Measurements on unstrained PtS2 (P-3m1) find a volume of 18.26 Å³/atom (diffraction). We ran SCAN+rVV10 on 1T-PtS2 in P-3m1 (+1.5% biaxial strain in the (10-10) plane) and found that its average volume per atom is 19.3 Å^3/atom.
We ran HSE06 hybrid DFT on BaIrNiCu in R3m (-0.8% biaxial strain in the (0001) plane) (remark: without LO-TO splitting) and found that its highest optical phonon frequency at Γ is 247 cm-1.
We ran r²SCAN-L on Hf5Ni3 in P4/mmm and found that its ΔE_f is -0.32 eV per atom.
When Mo2RuNi in P4/mmm is calculated with DFT (PBEsol), the bulk resistivity at room temperature is 12.9 μΩ·cm.
We ran OFR2 on CsRb2KH4 in Cmmm and found that its electron band mass is 0.52 m_e.
When NaLiIn2Te4 in I-4 is calculated with HSE06 hybrid DFT, the calculated minimum direct band gap is 2.172 eV.
When GdSiO in C2/m (+1% uniaxial strain along [11-20]) is calculated with HSE06 hybrid DFT, the magnetization M is 0.00 μ_B/atom.
When SrCaNBr in P63mc (on the lattice of SrCaNI) is calculated with DD-PBE0, the calculated minimum direct band gap is 3.366 eV.
We ran SevenNet-0 (machine-learned potential) on Hg2SnSiAs4 in I-42m and found that its lowest zone-center optical phonon frequency (negative if imaginary) is 25.53 cm-1.
We ran RPA@r²SCAN on sodium potassium niobate in R3m and found that its ΔE_f is -2.67 eV per atom.
When InB4P4Sb in I-4 is calculated with HISS, the calculated E_gap is 2.01 eV.
When half-Heusler HfPdSn (at 0.5 GPa) is calculated with r2SCAN meta-GGA, the calculated E_gap is 0.50 eV.